Computed values

- monoclinic ordered In0.5Al0.5As0.5Sb0.5 (space group Pm, monoclinic), P-for-Sb substitution (P_Sb) (next to 1 Al and 3 In), 1 out of 6: r2SCAN+D3(BJ)-ATM energy of substitution -0.6 eV
- A-type Y2O3 (space group P-3m1, trigonal), P-for-O substitution (P_O) (6-fold site), 1 out of 18: GW (G0W0@HSE06) theoretical maximum gap around the Fermi energy 2.646 eV, theoretical HOMO-LUMO energy gap ΔE_HL 1.683 eV [expt.: undoped Y2O3 (Ia-3): band gap = 5.8 eV]
- TiMo2S5Se, As-for-S substitution (As_S) (site 1 of 5) in a sheet, 1 out of 15: DFT-HSE06 (remark: doubtful) work function 6.2 eV
- monoclinic ordered Sr2Mg0.5Zn0.5Sb1.5As0.5 (space group Cm, monoclinic): DFT-r2SCAN m_h* (harmonic average over directions) 0.347 m_0, alloy formation enthalpy from the Cm parent compounds Sr4MgZnSb4 and Sr4MgZnAs4 -0.640 meV per atom
- monoclinic scandium indium aluminum nitride (Sc3In2AlN6) (space group P2/m, monoclinic): DFT-PBEsol theoretical maximum gap around the Fermi energy 0.913 eV, theoretical HOMO-LUMO energy gap ΔE_HL 0.913 eV
- tetragonal Pt5Au intermetallic (space group P4/mmm, tetragonal), (110) surface plane, 5.9 Å slab: DFT-HSE06 (remark: doubtful: it includes the strain energy of another functional's geometry) surface energy γ 1.9 J/m2
- Ir2CoNiAl4 (space group P4/mmm), Ag substituting for Ni, 1 in 4: DFT-HSE06 (remark: doubtful) energy of substitution 1.7 eV
- trigonal YbPdTl intermetallic (space group P31m, trigonal), Hf-for-Yb substitution (Hf_Yb), 1 out of 9: DFT-HSE06 (remark: doubtful: it includes the strain energy of another functional's geometry) energy of substitution 0.9 eV
- trigonal ordered K0.5Na0.5GeAs (space group P3m1, trigonal): LAK m_h* (harmonic average over directions) 0.335 m_0
- monoclinic ordered Mg0.125Zn0.875S0.125Se0.875 (space group Cm, monoclinic), neutral Mg-on-Zn antisite (Mg_Zn) (site 5 of 5), periodic cell with 32 atoms: DFT-HSE06 theoretical maximum gap around the Fermi energy 2.802 eV, theoretical HOMO-LUMO energy gap ΔE_HL 2.802 eV
- rhombohedral Au3AgSn3 intermetallic (space group R-3, rhombohedral), (0001) surface plane, 11.5 Å slab: DFT-PBEsol (remark: doubtful) N(E) within ~0.2 eV of E_F 0.342 states/eV per atom
- tetragonal strontium vanadium nickel arsenide (SrVNiAs2) (space group I-4m2, tetragonal), neutral interstitial H (H_i), pure-element reservoirs, 25-atom supercell: AM05 (remark: doubtful: it includes the strain energy of another functional's geometry) E_form 0.2 eV
- Ni2Ga2Al intermetallic, thin (11-20)-oriented layer, ~8 Å thick, indexed on the ordered crystal's axes, outermost Al replaced by Si: DFT-PBEsol N(E) within ~0.2 eV of E_F 0.425 states/eV per atom
- K2NiF4-type Ca2SiO4, Lu-for-Ca substitution (Lu_Ca), 1 out of 10: r2SCAN+rVV10 theoretical maximum gap around the Fermi energy 4.623 eV, theoretical HOMO-LUMO energy gap ΔE_HL 0.000 eV
- tetragonal Al6PAs5 (space group P-4m2, tetragonal), neutral As monovacancy (V_As) (site 1 of 3), pure-element reservoirs, 48-atom supercell: DFT-r2SCAN E_form 4.6 eV
- La3Ni3Ge2, (001) film, about 8 Å thick (on the ordered crystal's own axes), with Y for the outermost La: vdW-DF2 N(E) within ~0.2 eV of E_F 1.069 states/eV per atom
- orthorhombic SrScCuSeTe2 (space group Cmcm, orthorhombic), neutral Sc-on-Sr antisite (Sc_Sr), pure-element reservoirs, 36-atom supercell: DFT-HSE06 (remark: doubtful: it includes the strain energy of another functional's geometry) E_form 2.3 eV
- hexagonal Zr2NiZn3 intermetallic (space group P6_3/mmc, hexagonal): DFT-HSE06 (remark: doubtful: it includes the strain energy of another functional's geometry) heat of formation -0.3 eV per atom
- monoclinic Sc8AgGa2 intermetallic (space group C2/m, monoclinic): DFT-PBEsol bulk elastic modulus 67 GPa
- rhombohedral vanadium niobium tantalum carbide (V2NbTa2C5) (space group R3m, rhombohedral): DFT-r2SCAN unit-cell edge length a 3.086 Å, c-axis length 37.47 Å
- tetragonal MgHfIr2 intermetallic (space group P4/mmm, tetragonal), Cd-for-Mg substitution (Cd_Mg), 1 out of 8: r2SCAN+rVV10 energy of substitution 1.1 eV
- trigonal MgRh3In2 intermetallic (space group P-3m1, trigonal), Zn-for-In substitution (Zn_In), 1 out of 12: PET-OMat-S (machine-learned potential) energy of substitution 0.3 eV
- orthorhombic WCr intermetallic (space group Imma, orthorhombic), (001) surface plane, 4.3 Å slab: PBEsol+DMFT long-time d-shell moment in the paramagnet (maximum over sites) 0.339 μ_B, maximum instantaneous local moment of a d shell 1.984 μ_B, mass enhancement m*/m 1.237
- cubic MgRhPdZn intermetallic (space group F-43m, cubic), (110) surface plane, 6.4 Å slab: r2SCAN+SOC work function 4.4 eV
- V2Pd5 (space group C2/c): HISS total magnetic moment per atom 0.8 μ_B/atom
- tetragonal AgHg2BSe4 (space group I-4, tetragonal), Au-for-Ag substitution (Au_Ag), 1 out of 4: DFT-HSE06 (remark: doubtful: it includes the strain energy of another functional's geometry) energy of substitution 0.6 eV
- orthorhombic MnPdCoNi5 intermetallic (space group Amm2, orthorhombic): PET-OMat-S (machine-learned potential) heat of formation 0.0 eV per atom
- tetragonal CaFe2SiP (100) surface (space group I4mm, tetragonal), 7.7 Å slab: DFT-HSE06 total magnetic moment per atom 1.0 μ_B/atom
- triclinic ordered Pb4SnSe2.5Te2.5 (space group P1, triclinic), S-for-Te substitution (S_Te) (site 2 of 5), 1 out of 10: DFT-PBEsol energy of substitution -0.1 eV
- hexagonal strontium rhodium nitride (Sr3RhN3) (space group P6_3/m, hexagonal), neutral Sr self-interstitial (Sr_i), periodic cell with 28 atoms: DFT (LDA) N(E) within ~0.4 eV of E_F 0.630 states/eV per atom
- trigonal Ir2CoAl intermetallic (space group P3m1, trigonal), (11-20) surface plane, 6.8 Å slab: MACE-MPA-0 (machine-learned potential) surface energy γ 2.2 J/m2
- tetragonal PrBi2O4I (space group P4/mmm, tetragonal): DFT-PBEsol unit-cell edge length a 3.960 Å, c-axis length 9.444 Å [expt.: a = 3.969, c = 9.619 Å (diffraction)]